Computed values

In the lab, GaN (P63mc) shows a volume of 11.52 Å³/atom (diffraction).
Task: estimate the r2SCAN result for zinc-blende GaN.
Answer: volume per atom 11.4 A^3/atom

Task: estimate the r²SCAN+U result for GeV3O9 (Cc).
Answer: volume per atom 13.2 A^3/atom

In experiments on PtIn2 (Fm-3m), the volume is 21.37 Å³/atom (diffraction).
Q: What does revTPSS give for damiaoite (PtIn2)?
A: The volume per atom is 21.5 A^3/atom.

Task: estimate the r2SCAN result for ScMgIn (P63/mmc).
Answer: volume per atom 22.1 A^3/atom

Task: estimate the r²SCAN+U result for TlFeF6 (R-3).
Answer: volume per atom 13.9 A^3/atom

Task: estimate the r2SCAN result for AlB2 (P6/mmm).
Answer: volume per atom 8.5 A^3/atom

Q: What does r2SCAN give for CuMg2InSe4 (I-42m)?
A: The volume per atom is 25.4 A^3/atom.

Experiment gives Fe (Im-3m) a volume of 11.78 Å³/atom (diffraction).
Task: estimate the r2SCAN result for Fe (Im-3m) (no spin).
Answer: volume per atom 10.1 A^3/atom

Q: What does r2SCAN give for Mg7In5 (P4/mmm)?
A: The volume per atom is 22.6 A^3/atom.

Task: estimate the r2SCAN result for Li8Ti4O11 (P1).
Answer: volume per atom 9.2 A^3/atom

Task: estimate the r²SCAN+rVV10 result for CaPb (P4/mmm).
Answer: volume per atom 28.9 A^3/atom

Task: estimate the HSE06 result for Fe3O2(O2)3 (R-3m).
Answer: volume per atom 10.8 A^3/atom

In experiments on BaCuB2O5 (C2), the volume is 13.04 Å³/atom (diffraction).
Task: estimate the r²SCAN+U result for BaCuB2O5 (C2).
Answer: volume per atom 13.2 A^3/atom

Q: What does r2SCAN give for Ti3TeS5 (P3m1)?
A: The volume per atom is 21.5 A^3/atom.

Q: What does r²SCAN+rVV10 give for Cs2Na4Zn2O5 (P42/mnm)?
A: The volume per atom is 16.8 A^3/atom.

Task: estimate the vdW-DF-cx result for In7Te (Cmmm).
Answer: volume per atom 28.1 A^3/atom

Task: estimate the r2SCAN result for Mg2NbN3 (C2/c).
Answer: volume per atom 10.4 A^3/atom

Q: What does HSE06 give for Ti2VO4 (Fdd2)?
A: The volume per atom is 10.8 A^3/atom.

In experiments on Gd2TeO6 (P212121), the volume is 13.61 Å³/atom (diffraction).
Q: What does HSE06 give for Gd2TeO6 (P212121)?
A: The volume per atom is 13.7 A^3/atom.

Q: What does r2SCAN give for CaNi4O8 (R-3m)?
A: The volume per atom is 11.9 A^3/atom.

Q: What does HSE06+D3 give for P4O7Se (P-1)?
A: The volume per atom is 15.5 A^3/atom.

Experimentally, GeSe (Pnma) has a volume of 22.91 Å³/atom (diffraction).
Q: What does r²SCAN+rVV10 give for GeSe (Cmcm)?
A: The volume per atom is 26.3 A^3/atom.

Task: estimate the r2SCAN result for Zr2Co2In (P4/mbm).
Answer: volume per atom 17.4 A^3/atom

In experiments on Ti3SiC2 (P63/mmc), the volume is 12.06 Å³/atom (diffraction).
Q: What does r2SCAN give for Ti3SiC2 (P63/mmc)?
A: The volume per atom is 12.0 A^3/atom.